{"compound": "SnPtSe4", "space_group": "P-3m1", "system": "on the lattice of SnPtS4", "method": "PBE+D3(BJ)", "bulk modulus K [GPa]": 87}
{"compound": "MnNiPdPt", "space_group": "Pmmm", "method": "MACE-MPA-0 (machine-learned potential)", "bulk modulus K [GPa]": 172}
{"compound": "CuGaIn4S8", "space_group": "F-43m", "method": "PET-OMAD-S (machine-learned potential)", "bulk modulus K [GPa]": 74}
{"compound": "TaWC", "space_group": "P3m1", "system": "on the lattice of HfWC", "method": "PBEsol", "bulk modulus K [GPa]": 213}
{"compound": "purple gold (Al2Au)", "method": "PBEsol", "bulk modulus K [GPa]": 115}
{"compound": "AlB2-type B2Ta", "method": "r2SCAN+rVV10", "bulk modulus K [GPa]": 319, "expt.": "bulk modulus = 336.3 GPa (AlB2-type hexagonal, powder, equation of state from high-pressure X-ray diffraction)"}
{"compound": "C3SiV4", "space_group": "P63/mmc", "method": "PET-MAD-S 1.6 (machine-learned potential)", "bulk modulus K [GPa]": 216}
{"compound": "TaVSi2", "space_group": "R-3m", "method": "MACE-MPA-0 (machine-learned potential)", "bulk modulus K [GPa]": 122}
{"compound": "BiKMg", "space_group": "P4/nmm", "method": "RPBE", "bulk modulus K [GPa]": 17}
{"compound": "La2F3Br3", "space_group": "P-6", "method": "PET-MAD-S 1.6 (machine-learned potential)", "bulk modulus K [GPa]": 58}
{"compound": "Y2AuO4", "space_group": "I4/mmm", "method": "WC", "bulk modulus K [GPa]": 150}
{"compound": "3R-MoS2", "space_group": "R3m", "method": "LDA", "bulk modulus K [GPa]": 67, "expt.": "bulk modulus = 49 GPa (3-layer polytype, powder, 300 K, synchrotron X-ray diffraction)"}
{"compound": "AsB3PSb", "space_group": "P3m1", "method": "PET-MAD-S 1.6 (machine-learned potential)", "bulk modulus K [GPa]": 135}
{"compound": "2H-Te2W", "method": "optB88-vdW", "bulk modulus K [GPa]": 37}
{"compound": "ordered Sc0.5In0.5N", "space_group": "Cm", "method": "MACE-MPA-0 (machine-learned potential)", "bulk modulus K [GPa]": 111}
{"compound": "SnSi5", "space_group": "I-4m2", "method": "PET-MAD-S 1.6 (machine-learned potential)", "bulk modulus K [GPa]": 77}